Ca2CdAs2 (space group #8); r²SCAN; V/N 25.0 Å³/atom; vs observed: volume 25.00 Å³/atom (296 K, diffraction)
TiMoP (space group #189); r²SCAN; V/N 14.3 Å³/atom
CrAu4 (space group #87); r²SCAN; V/N 17.1 Å³/atom
Sr3PdBi2 (space group #62); r²SCAN; V/N 33.7 Å³/atom
Zr4MoZn3 (space group #123); r²SCAN; V/N 18.5 Å³/atom
Na2Sr6Ni (space group #225); r²SCAN; V/N 46.9 Å³/atom
TaSiAs (space group P4/nmm); r²SCAN; V/N 16.1 Å³/atom; vs observed: volume 16.03 Å³/atom (diffraction)
V5Se4 (space group #12); r²SCAN; V/N 18.4 Å³/atom
SrGeSe2 (space group #26); r2SCAN+rVV10; V/N 25.8 Å³/atom
PrNi2Ge2 (space group #139); r²SCAN; V/N 16.9 Å³/atom; vs observed: volume 16.77 Å³/atom (diffraction)
CdIn3 (space group #194); r²SCAN; V/N 25.6 Å³/atom
CaAgSi2 (space group #11); r²SCAN; V/N 20.1 Å³/atom
CuPt-ordered GaAs0.5P0.5; r2SCAN+rVV10; V/N 21.3 Å³/atom
Sr2MgNi16 (space group #160); r²SCAN; V/N 13.1 Å³/atom
TlSe-type TlInTe2; r²SCAN; V/N 34.1 Å³/atom; vs observed: volume 32.28 Å³/atom (diffraction)
MnFeGa (space group P63/mmc); r²SCAN; V/N 13.3 Å³/atom
ordered Ta0.5Nb0.5 (space group #65); r²SCAN; V/N 18.0 Å³/atom
Cs2Mg3H8 (space group C2/m); r²SCAN; V/N 16.8 Å³/atom
ordered Sn0.8Ge0.2Te0.8Se0.2 (space group #160); r2SCAN+rVV10; V/N 30.0 Å³/atom
NiGeTeO6 (space group #102); r2SCAN+U; V/N 10.3 Å³/atom
monazite-type CaSO4 (space group P21/c); r2SCAN+rVV10; V/N 11.7 Å³/atom; vs observed: CaSO4 (Cmcm): volume 12.73 Å³/atom (diffraction)
Sc5MoN6 (space group #12); r²SCAN; V/N 11.1 Å³/atom
Fe4Pt (space group #87); r²SCAN; V/N 12.6 Å³/atom
trirutile NiSb2O6; r²SCAN; V/N 11.1 Å³/atom
Hf4N3 (space group R-3m); r²SCAN; V/N 13.2 Å³/atom
antiperovskite Er3AlC; r²SCAN; V/N 22.2 Å³/atom
Sc9Al3O2 (space group #164); r²SCAN; V/N 18.3 Å³/atom
Nb5Al (space group C2/m); r²SCAN; V/N 17.7 Å³/atom
Zr3GaN (space group #63); r²SCAN; V/N 17.2 Å³/atom
rock-salt LaTe (space group Fm-3m); GGA-PBEsol; V/N 32.6 Å³/atom; vs observed: volume 33.22 Å³/atom (diffraction)
Nb2AlC MAX phase (space group #194); r²SCAN; V/N 14.6 Å³/atom
CuHg2Te3 (space group Imm2); r2SCAN+rVV10; V/N 30.7 Å³/atom